BaSrTi2O6 (P4/mmm) by PBE0 -> calculated band-gap energy 3.88 eV; vs experiment: Ba0.5Sr0.5TiO3 (alloy, Pm-3m): optical gap = 3.05 eV (film, spin-coated at 5500 rpm on Si, annealed at 850 C, Tauc plot from reflectance)
cubic indium(III) nitride by HSEsol -> calculated band-gap energy 0.48 eV; vs experiment: band gap = 0.61 eV (zincblende, direct)
zinc-blende InP (F-43m), -3% biaxial strain in the (001) plane by PBE -> calculated band-gap energy 0.71 eV; vs experiment: unstrained InP (zincblende, F-43m): band gap = 1.42 eV (0 K)
norsethite MgBaC₂O₆ (R3̄m) by PBEsol+D3(BJ) -> calculated band-gap energy 3.93 eV
GeSe (Ibam) by HSEsol -> calculated band-gap energy 0.00 eV; vs experiment: GeSe (Pnma): band gap = 1.0 eV (single crystal, optical absorption)
SnHfO₄ (P4̄m2) by GW (G₀W₀@PBE) -> calculated band-gap energy 3.16 eV
Ga₃InSe₃S (P3m1), at 4.5 GPa by r2SCAN+D3(BJ) -> calculated band-gap energy 1.03 eV
GaIn₂As₃ (I4̄m2) by HSE06+D3(BJ) -> calculated band-gap energy 0.32 eV